DFT results

[PET-OMat-S (machine-learned potential)] 21R-zinc(II) sulfide, initial symmetry R3m, configuration 1: ΔHf = -0.82 eV/atom; vs experimental value: ZnS (zinc blende, F-43m): formation enthalpy = -203 kJ/mol (298 K)
[MACE-MPA-0 (machine-learned potential)] Li3Ag [Fm-3m], ε_biax = +2.4% in the (001) plane, all other strains zero (remark: without LO-TO splitting): maximum zone-center phonon frequency (no LO-TO splitting) = 321 cm^-1
[r2SCAN meta-GGA] KLaSn2O6 [P4/mmm], +1.6% (001) biaxial strain: energy difference ΔE with respect to the unstrained lattice = 6.405 meV per atom, mean in-plane normal stress in the tension-positive convention = 4.980 GPa
[DFT (PBE)] InSc2AlN4 [P-4m2], [100] axis strained by -2.25%, remaining dimensions unchanged: theoretical energy gap = 1.68 eV
[DFT (PBEsol)] scheelite strontium tungsten oxide [I4_1/a], +2.4% axial strain in the [001] direction: static k value = 9.4; vs experimental value: unstrained SrWO4 (I41/a): static permittivity = 7.9 (ceramic, microwave frequency)
[rVV10] boron nitride [P-6m2], pressurized to 8 GPa: length of lattice vector a = 2.500 Å, cell parameter along the c axis = 5.907 Å, density = 2.579 g/cc, average nearest-neighbour interatomic distance = 1.443 Å, shortest B–X distance (X in the first shell) = 1.443 Å, maximum distance from B to its first-shell neighbors = 1.443 Å; vs experimental value: BN (cubic (β), F-43m) at ambient pressure: density = 3480 kg/m³; BN (α, hexagonal, P-6m2) at ambient pressure: a = 2.504, c = 6.661 Å
[PBE+D3(BJ)] TaVO5 [P2_1/m] (remark: doubtful: the cell's symmetry or starting geometry may have kept it from a lower structure): hole conductivity effective mass (directional harmonic mean) = 2.624 m₀
[DFT-LDA] 2H-tungsten(IV) selenide: theoretical direct gap Eg,dir = 1.614 eV; vs experimental value: smallest direct gap = 1.62 eV (spectroscopic ellipsometry)
[SevenNet-0 (machine-learned potential)] Ca2Sc2O5 [Ima2]: lowest optical phonon frequency at Γ (imaginary shown as negative) = -88.62 cm^-1
[PET-OMat-S (machine-learned potential)] LaNi2Si2 [I4/mmm]: mean atomic volume = 16.3 Å³/atom
[DFT-LDA] In5Cl9 [R-3c], +1.2% (0001) biaxial strain: theoretical energy gap = 2.50 eV
[DFT-LDA] AuCuO [Cmme], at 1.5 GPa: density = 10.81 g/cc, average nearest-neighbour interatomic distance = 1.876 Å, shortest O–X distance (X in the first shell) = 1.806 Å, dilatation ΔV/V = -1.214 %
[SevenNet-l3i5 (machine-learned potential)] Hf2GeSiO8 [I-4]: polycrystalline shear modulus in the Voigt-Reuss-Hill approximation = 90.09 GPa, isotropic Young's modulus in the Voigt–Reuss–Hill (VRH) scheme = 238.5 GPa, c11 = 386.4 GPa, c12 = 182.8 GPa, c13 = 147.6 GPa, c33 = 318.5 GPa
[DFT (PBE)] gallium(III) nitride, +3% (11-20) biaxial strain: energy difference ΔE with respect to the unstrained lattice = 21.54 meV per atom, mean in-plane normal stress in the tension-positive convention = 10.41 GPa
[HSE06 hybrid DFT] Cd2SSe [P-4m2], on the lattice of Hg2SSe: theoretical direct gap Eg,dir = 1.738 eV
[DFT (PBEsol)] TiSiC2 [R3m], lattice parameters set to ZrSiC2 values (remark: doubtful): direction-averaged optical dielectric constant = 13.55, orientationally averaged refractive index in the long-wavelength limit = 3.682